{"formula": "Co", "sg": "Fm-3m", "xc": "r²SCAN", "average volume per atom [Å3/atom]": 10.9, "observed": "volume = 11.13 Å³/atom (diffraction)"}
{"formula": "ZnGeN2", "sg": "P3m1, trigonal", "case": "under biaxial strain of +2.25% in the (0001) plane", "xc": "PET-OMat-S+D3(BJ) (machine-learned potential)", "average volume per atom [Å3/atom]": 12.1, "observed": "unstrained ZnGeN2 (Pna21): volume = 11.40 Å³/atom (diffraction)"}